{"compound": "CuS2 (copper disulfide)", "space_group": "Pnnm, No. 58", "lab value": "CuS2 (P21): volume = 15.50 Å³/atom (293 K, diffraction)", "method": "HSE06", "volume [Å³ per atom]": 16.6}
{"compound": "Ga3BiSeTe5", "space_group": "Cm", "system": "on the lattice of BiSb3SeTe5", "method": "HSE06", "calculated band gap [eV]": 0.35}
{"compound": "Si2Ge3", "space_group": "R3m", "method": "r²SCAN", "energy of formation [eV per atom]": 0.01}
{"compound": "PtGe (platinum monogermanide)", "space_group": "R-3m, No. 166", "method": "AM05", "density of states within about 0.2 eV of the Fermi level [states/eV per atom]": 0.347, "mean Fermi velocity [10⁵ m/s]": 10.11}
{"compound": "Al3PAsSb", "space_group": "P3m1, No. 156", "method": "r²SCAN", "remark": "without LO-TO splitting", "top optical phonon [cm⁻¹]": 445}
{"compound": "La2PdIrAl4", "space_group": "Amm2, No. 38", "method": "HSE12+SOC", "calculated band gap [eV]": 0.00}
{"compound": "GaAl3P3As", "space_group": "Pmm2, No. 25", "method": "HSE06", "calculated band gap [eV]": 2.11}
{"compound": "bixbyite alumina", "space_group": "Ia-3, No. 206", "method": "SevenNet-l3i5 (machine-learned potential)", "lowest optical phonon at the zone centre (negative if imaginary) [cm⁻¹]": 231.2}
{"compound": "wolframite indium niobate", "lab value": "highest zone-centre phonon = 817 cm⁻¹ (powder, Raman spectroscopy)", "method": "SevenNet-0+D3(BJ) (machine-learned potential)", "remark": "without LO-TO splitting", "top optical phonon [cm⁻¹]": 775}
{"compound": "Sc2GaAlN4", "space_group": "P4/mmm, No. 123", "system": "pressure: 1.5 GPa", "method": "BEEF-vdW", "calculated band gap [eV]": 0.21}
{"compound": "HfPt5Al", "space_group": "P4/mmm, No. 123", "method": "PBEsol", "volume [Å³ per atom]": 15.9}
{"compound": "PdNiGe", "space_group": "P4/nmm", "system": "+1% uniaxial strain along [110]", "method": "r²SCAN", "volume [Å³ per atom]": 13.6}
{"compound": "Hg2OS", "space_group": "Cm", "system": "on the lattice of Cd2OS", "method": "r2SCAN+D3(BJ)-ATM", "density of states within about 0.2 eV of the Fermi level [states/eV per atom]": 0.042}
{"compound": "SrZn2P", "space_group": "I-4m2", "method": "HSE06", "calculated band gap [eV]": 0.00}
{"compound": "Sc2GaAl2N5", "space_group": "I-4m2, No. 119", "system": "in the In2GaAl2N5 lattice", "method": "PBEsol", "remark": "without LO-TO splitting", "top optical phonon [cm⁻¹]": 724}
{"compound": "RuSi", "space_group": "F-43m", "method": "LDA", "volume [Å³ per atom]": 18.0}
{"compound": "TiNb2Mo", "space_group": "Fm-3m, No. 225", "method": "PET-OMAD-S (machine-learned potential)", "shear modulus (Hill average) [GPa]": 32.36, "Young's modulus (Hill average) [GPa]": 90.93, "elastic constant C11 [GPa]": 214.2, "elastic constant C12 [GPa]": 131.7, "elastic constant C44 [GPa]": 27.49, "Poisson's ratio (Hill average)": 0.405}
{"compound": "HfLu2Au", "space_group": "P4/mmm, No. 123", "method": "HISS", "calculated band gap [eV]": 0.00}
{"compound": "CaCo2O6", "space_group": "P-31m, No. 162", "system": "[11-20] axis strained uniaxially by +2.25%", "method": "optB86b-vdW", "density of states within about 0.2 eV of the Fermi level [states/eV per atom]": 0.546, "spin polarisation near the Fermi level [%]": -92.10, "largest spin moment on one atom [μB]": 1.077}
{"compound": "Na2AlGaSe4", "space_group": "I-42m, No. 121", "method": "r²SCAN", "lattice constant a [Å]": 7.628, "lattice constant c [Å]": 6.362, "density [g/cm³]": 4.114, "mean distance to the nearest neighbour [Å]": 2.607}
{"compound": "Ti6NbAlC4", "space_group": "P-6m2, No. 187", "method": "LDA", "density of states within about 0.4 eV of the Fermi level [states/eV per atom]": 0.486}
{"compound": "Hf2SbS", "space_group": "R3m, No. 160", "method": "optB86b-vdW", "density of states within about 0.2 eV of the Fermi level [states/eV per atom]": 0.614, "mean Fermi velocity [10⁵ m/s]": 4.869}
{"compound": "Ba3Mg2Cu2P4", "space_group": "P-3m1, No. 164", "method": "HSE06", "remark": "without LO-TO splitting", "top optical phonon [cm⁻¹]": 348}
{"compound": "Cd3Zn2S4Te", "space_group": "R3m, No. 160", "method": "PBEsol", "energy of formation [eV per atom]": -0.61}